Simulation summary

At the r2SCAN+D4 level, La<sub>4</sub>TeSe<sub>3</sub>At<sub>4</sub> in Cm, No. 8 shows an electron effective mass m* of 1.80 m0.

According to DFT (r2SCAN), GeSi3 in P-4m2 (-1.5% biaxial strain in the (001) plane) has a calculated band gap of 0.38 eV.

According to DFT (r2SCAN), TaNbCu3Al3 in P4mm (biaxially strained by -1.5% in the (001) plane) (remark: without LO-TO splitting) has a highest-frequency Γ mode without LO–TO splitting of 372 1/cm.

At the DFT-PBEsol level, TaNbN<sub>2</sub> in Pmc2<sub>1</sub>, No. 26 shows a Debye temperature from elastic constants of 374.4 K.

At the hybrid DFT (HSE06) level, Mg<sub>2</sub>CdHgTe<sub>4</sub> in P3m1, No. 156 (-1% biaxial strain in the (0001) plane) shows a V/N of 34.2 A^3/atom.

According to DFT (r2SCAN), Ga5P4Bi in R3m has a density ρ of 5.073 g/cm3, an average nearest-neighbor distance of 2.390 Å, a lattice parameter along the a axis of 3.968 Å, a unit-cell parameter c of 49.08 Å and an average Bi-site bond length (4 nearest neighbors) of 2.633 Å.

At the DFT (r2SCAN) level, Ti4Ta4CrMo in P-1 (-1.2% biaxial strain in the (001) plane) shows a longest Ti–X distance (X = first-shell neighbor) of 3.410 Å and a strain perpendicular to the (001) plane of 1.113 %.

According to hybrid DFT (HSE06), Fr<sub>4</sub>Na<sub>4</sub>Te<sub>3</sub>Se in I4mm, No. 107 (+1% uniaxial strain along [110]) has a mean lateral strain ε<sub>lat</sub> of -0.314 %.

At the PET-MAD-S 1.6 (machine-learned potential) level, YCu<sub>2</sub>P<sub>2</sub> in P-3m1, No. 164 shows an elastic stiffness c44 of 56.42 GPa, a VRH Poisson's ratio of 0.264, a longitudinal sound speed in the polycrystalline material of 5.669 km/s, a polycrystalline transverse sound velocity of 3.211 km/s and a Debye temperature from elastic constants of 414.5 K.

At the DFT (r2SCAN) level, Ti<sub>3</sub>Sn in Pm-3m, No. 221 shows a lattice parameter along the a axis of 4.155 Å, a density ρ of 6.073 g/cm3, an average nearest-neighbor distance of 2.938 Å, a smallest first-neighbour distance of tin of 2.938 Å and a longest Sn–X distance (X = first-shell neighbor) of 2.938 Å. Measurements on Ti3Sn (P63/mmc) find a density of 6 g/cm³.

According to PBEsol+DMFT, TiIrCoAl in F-43m, No. 216 (on the lattice of HfIrCoAl) has a largest local d moment surviving at long times in the paramagnet of 0.858 Bohr magnetons, a maximum instantaneous local moment of a d shell of 1.577 Bohr magnetons and a quasiparticle mass renormalization of 2.659.

At the hybrid DFT (HSE06) level, SrMgSe<sub>2</sub> in R-3m, No. 166 (+1% biaxial strain in the (0001) plane) shows a calculated E<sub>g</sub> (direct) of 3.071 eV.

According to PET-OMat-S+D3(BJ) (machine-learned potential), Mg<sub>2</sub>Cd<sub>3</sub>Te<sub>5</sub> in R3m, No. 160 has a V/N of 34.0 A^3/atom.

According to r2SCAN+rVV10, Mg2Zn3O5 in Cm has a V/N of 11.7 A^3/atom.

According to r2SCAN-L, cubic CdSe in F-43m, No. 216 (-3% biaxial strain in the (110) plane) has a calculated E<sub>g</sub> (direct) of 0.768 eV. In experiments on unstrained CdSe (zincblende, F-43m), the band gap is 1.7 eV (300 K).

At the TASK level, Rb<sub>2</sub>Na<sub>2</sub>SeTe in P4mm, No. 99 shows an electron effective mass m* of 0.32 m0.

At the PET-OMat-S (machine-learned potential) level, SbRh<sub>3</sub> in Pm-3m, No. 221 (-2.4% biaxial strain in the (001) plane) shows a lowest q = 0 optical phonon frequency ν<sub>opt</sub> (minus sign if imaginary) of 112.9 1/cm.

At the DFT (LDA) level, GaBP<sub>2</sub> in Cm, No. 8 shows a V/N of 15.3 A^3/atom.

At the DFT (r2SCAN) level, InFeB<sub>2</sub>O<sub>6</sub> in R-3, No. 148 (+2% uniaxial strain along [11-20]) (remark: not the ground state; without LO-TO splitting) shows a highest-frequency Γ mode without LO–TO splitting of 1223 1/cm.

At the DFT-PBEsol level, Rb2NaInF6 in I4/m (+3.6% biaxial strain in the (110) plane, other dimensions held) shows a direction-averaged optical dielectric constant of 2.133 and a mean long-wavelength refractive index of 1.461.

At the hybrid DFT (HSE06) level, RuB2 in Pmmn (+0.5% biaxial strain in the (100) plane) shows a calculated band gap of 0.00 eV. As measured, unstrained RuB2 (orthorhombic layered, puckered boron honeycomb, Pmmn) has a band gap of 0 eV (metallic, no gap).

At the MACE-MPA-0 (machine-learned potential) level, CoInSi in P2<sub>1</sub>/m, No. 11 shows a Hill shear modulus of 47.66 GPa, a Hill-averaged Young's modulus of 123.5 GPa, a VRH Poisson's ratio of 0.296, a longitudinal sound speed in the polycrystalline material of 4.794 km/s, a polycrystalline transverse sound velocity of 2.581 km/s and a Debye temperature from elastic constants of 343.2 K.

According to GAM, Sc2Se2Te in Immm has a formation energy per atom of -1.05 eV per atom.

According to SevenNet-l3i5 (machine-learned potential), Ir<sub>5</sub>Ru<sub>3</sub> in P4/mmm, No. 123 has a formation energy per atom of -0.03 eV per atom.